Computed values

Formula & Space group & System & Method & Result & experimental value \\
\hline
BeCr$_{2}$S$_{4}$ & Pnma & - & HSE & enthalpy of formation -1.09 eV per atom & - \\
Ca2Co2GaSi3 & Amm2 & - & r²SCAN & computed band gap E$_{g}$ 0.00 eV & - \\
Cs$_{3}$CuO$_{2}$ & P4$_{2}$/mnm & - & r²SCAN & mean atomic volume 27.7 A^3/atom & - \\
Cs$_{4}$CuAlTe$_{4}$ & I222 & - & r²SCAN & volumetric mass density 4.38 g/cm^3; ΔE vs. competing phases 24 meV atom⁻¹; energy of cohesion 2.96 eV per atom & - \\
ScRhS$_{3}$ & C2/m & - & r²SCAN & computed band gap E$_{g}$ 1.14 eV & - \\
Hf3Ru2Si3 & Cmcm & - & GGA-PBE & enthalpy of formation -0.84 eV per atom & - \\
CrWO$_{3}$ & R$\bar{3}$ & - & r²SCAN+U & volumetric mass density 8.76 g/cm^3; ΔE vs. competing phases 127 meV atom⁻¹ & - \\
AlB$_{6}$ & Pm$\bar{3}$m & - & GGA-PBE & magnetic moment 0.00 μB/atom & - \\
Rb$_{2}$Mn$_{3}$Se$_{4}$ & Ibam & - & r²SCAN & mean atomic volume 27.9 A^3/atom & - \\
monoclinic iron(III) niobate & P2/c & - & r²SCAN+U & bulk modulus B$_{0}$ 201 GPa & - \\
Tl$_{5}$Tm$_{2}$Bi$_{3}$Te$_{10}$ & R$\bar{3}$m & - & r²SCAN+rVV10 & shear modulus 21 GPa; elastic modulus 52 GPa & - \\
cubic La₃URu₄ & I-43m, no. 217 & - & GGA-PBE & enthalpy of formation -0.04 eV per atom & - \\
Cs$_{3}$Zn$_{4}$Sb$_{5}$O$_{18}$ & P321 & compare: mixture & LDA & computed Kohn–Sham gap in the local-density approximation (LDA) 1.90 eV & - \\
Bi$_{2}$OCl$_{2}$F$_{2}$ & P2$_{1}$/m & - & r²SCAN+rVV10 & mean atomic volume 17.8 A^3/atom & - \\
LiLa2MnO6 & Fm-3m & - & r²SCAN+U & volumetric mass density 6.48 g/cm^3; ΔE vs. competing phases 73 meV atom⁻¹; density of states at the Fermi energy 0.67 per eV per atom & - \\
PbGe$_{4}$O$_{9}$ (lead tetragermanate) & C2 & - & r²SCAN & mean atomic volume 12.8 A^3/atom & volume 12.59 Å³/atom (diffraction) \\